PBEsol+U gives GaVO4 (F-43m) (on the lattice of AlVO4) a softest optical mode frequency at q = 0 (negative if unstable) of -153.4 1/cm.
DFT-LDA gives VNb₃O₁₀ (P1, triclinic) (remark: doubtful: it includes the strain energy of another functional's geometry) an alloy formation enthalpy from the Cc parent compounds V₂O₅ and Nb₂O₅ of -12.69 meV per atom.
SG4 gives Bi₂La₃Te (Immm, orthorhombic) an average volume per atom of 34.2 Å3/atom.
r2SCAN0 gives Ba₄SiGe (R-3m, rhombohedral) (remark: doubtful) a calculated bandgap energy of 1.14 eV.
hybrid DFT (HSE06) gives Ca₂O₂Cl₃ (C2/m, monoclinic) (uniaxial [100] strain of -2%) (remark: without LO-TO splitting) a highest optical phonon frequency at Γ of 1229 1/cm.
DFT (PBEsol) gives Zr₂VCN₂ (Imm2, orthorhombic) a mean density of states in a window of roughly ±0.2 eV centred on EF of 0.496 states/eV per atom, a Hill shear modulus of 158.0 GPa, an isotropic Young's modulus in the Voigt–Reuss–Hill (VRH) scheme of 394.0 GPa, a Drude plasma energy ħω_p averaged over directions of 4.721 eV, a direction-averaged ρλ of 10.24 10⁻¹⁶ Ω m² and a Hill-averaged Poisson ratio of 0.247.
MS1 gives AlInSc₃N₅ (R3m, rhombohedral) a heat of formation of -1.33 eV atom⁻¹.
PET-OMAD-S (machine-learned potential) gives InAuS₂ (Pmn2₁, orthorhombic) an average volume per atom of 24.3 Å3/atom.
DFT-LDA predicts that ZrHfWO₆ (P312, trigonal) has an average volume per atom of 11.4 Å3/atom.
revPBE0+SOC predicts that SnCdNaCsS₄ (I-4, tetragonal) (remark: without LO-TO splitting) has a highest optical phonon frequency at Γ of 351 1/cm.
As measured, GaSe (P63/mmc) has a volume of 24.24 Å³/atom (diffraction). r2SCAN+D3(BJ) predicts that beta-GaSe (P63/mmc) (started as P63/mmc) has an average volume per atom of 24.5 Å3/atom.
DFT (PBEsol) gives ZnH4O2Br2 (C2/m) a mean distance d_avg of the 2 nearest atoms from the Zn site of 2.024 Å.
WC predicts that RuMn₂C₆N₆ (P-31m, trigonal) (remark: not the ground state) has a magnetic moment per atom of 0.67 μ_B/atom.
PET-OMat-S (machine-learned potential) gives Ba2HfS2Te2 (I4/mmm) an elastic modulus C44 of 12.58 GPa, a Hill-averaged Poisson ratio of 0.278, a vL (polycrystal) of 3.572 km s⁻¹, an isotropic aggregate VS of 1.980 km s⁻¹ and a Debye temperature from elastic wave velocities of 207.2 K.
DFT (PBEsol) gives Pb2CdS2Se (P-3m1) a bulk modulus K of 65 GPa.
PET-OMat-S (machine-learned potential) predicts that Pd₂YP₂ (P4/mmm, tetragonal) has a bulk modulus K of 120 GPa.